Benchmark for Cs3AuGe4 (Pmmn)

Volume: expt.: 35.69 Å³/atom (diffraction) | calculated: DFT-LDA 33.28 Å³/atom; MACE-MPA-0+D3(BJ) (machine-learned potential) 35.93 Å³/atom; r2SCAN+D3(BJ)-ATM 35.97 Å³/atom; SevenNet-0 (machine-learned potential) 37.44 Å³/atom; HSE06 hybrid DFT 37.38 Å³/atom; MACE-MPA-0 (machine-learned potential) 37.86 Å³/atom; r2SCAN+rVV10 35.51 Å³/atom; r2SCAN meta-GGA 36.79 Å³/atom; PET-OMAD-S (machine-learned potential) 35.04 Å³/atom; PET-OMat-S+D3(BJ) (machine-learned potential) 35.64 Å³/atom; DFT (PBEsol) 35.14 Å³/atom; LAK 38.3 Å³/atom